PBE gives the (111) facet of cubic Rb₂Se (slab thickness = 9.2 Å) an ionization potential (IP) of 3.02 eV.

LDA predicts that the (11-20) surface of PbSnSSe (R3m) (8.4 Å film) has an ionization potential (IP) of 4.74 eV.

In the lab, the (10-10) surface of ZnO (P63mc) shows an ionisation energy of 8 eV ((10-10) face). PBE+D4 gives the (10-10) facet of B4 ZnO (slab thickness = 8.4 Å) an ionization potential (IP) of 5.85 eV.

LAK predicts that the (0001) facet of rhombohedral LuOF (R-3m) (slab thickness = 12.4 Å) has an ionization potential (IP) of 6.86 eV.

PBE gives the (100) facet of rutile GeO₂ (P4₂/mnm) (slab thickness = 20.1 Å) an ionization potential (IP) of 8.19 eV.

PBEsol gives the (11-20) facet of trigonal ordered Ga₀.₅Al₀.₅N (P3m1) (slab thickness = 7.9 Å) an ionization potential (IP) of 5.76 eV.

PBEsol predicts that the (100) surface of InBAsP (Pmn21) (7.4 Å film) has an ionization potential (IP) of 5.23 eV.

LDA predicts that the (001) facet of rutile HfO₂ (P4₂/mnm) (slab thickness = 8.1 Å) has an ionization potential (IP) of 5.57 eV.

PBE gives the (010) facet of monoclinic Al₃BP₄ (Cm) (slab thickness = 7.4 Å) an ionization potential (IP) of 5.58 eV.

revPBE gives the (11-20) facet of trigonal MgCd₂PAs (P3m1) (slab thickness = 8.4 Å) an ionization potential (IP) of 4.35 eV.

r2SCAN+rVV10 gives the (100) facet of Ruddlesden–Popper KLaTiO₄ (slab thickness = 5.7 Å) an ionization potential (IP) of 4.46 eV.

RPBE predicts that the (11-20) facet of rhombohedral Cd₂Hg₂SeTe₃ (R3m) (slab thickness = 11.6 Å) has an ionization potential (IP) of 5.05 eV.

PBE gives a two-dimensional crystal of monoclinic SnPtSSe₃ (Pm) (1L) (remark: doubtful) an ionization potential (IP) of 5.34 eV.

In experiments on the (110) surface of GaAs (F-43m), the ionisation energy is 5.47 eV ((110) face, 300 K, photoelectric threshold). PBEsol predicts that the (110) surface of zinc-blende GaAs (F-43m) (10.2 Å film) has an ionization potential (IP) of 4.90 eV.

revPBE gives the (11-20) facet of trigonal Ga₂AlAsSb₂ (P3m1) (slab thickness = 4.3 Å) an ionization potential (IP) of 4.86 eV.

HSE06 gives a neutral S-on-Te antisite (next to 3 Sb) in a sheet of SnSb2S2Te2 (under -0.5% of biaxial strain in its plane, 28-atom cell) (remark: doubtful) an ionization potential (IP) of 4.83 eV.

PBE+D3(BJ) predicts that a (100) thin film of NaAlSi (with a thickness of about 8 Å) has an ionization potential (IP) of 3.31 eV.

LDA gives the (11-20) surface of Zn5S2Te3 (R3m) (6.1 Å film) an ionization potential (IP) of 5.57 eV.

HSE06@PBE predicts that the (11-20) facet of trigonal ordered In₀.₅Ga₀.₅N (P3m1) (slab thickness = 8.4 Å) has an ionization potential (IP) of 6.14 eV.

HSE06@PBE predicts that a (11-20) thin film of ZnSiCS (~8 Å thick, indexed on the ordered crystal's axes, outermost S replaced by Te) has an ionization potential (IP) of 5.00 eV.

LDA predicts that the (001) facet of orthorhombic BaAg₂TiSe₄ (I222) (slab thickness = 12.6 Å) has an ionization potential (IP) of 5.29 eV.

WC gives the (010) facet of orthorhombic Al₃P₂As (Imm2) (slab thickness = 11.8 Å) an ionization potential (IP) of 5.49 eV.

PBEsol predicts that the (100) facet of monoclinic ordered Cs₀.₅Na₁.₅O (C2/m) (slab thickness = 13.4 Å) has an ionization potential (IP) of 2.84 eV.

PBEsol predicts that the (010) surface of Hg3S2Se (Cm) (19.0 Å film) has an ionization potential (IP) of 5.36 eV.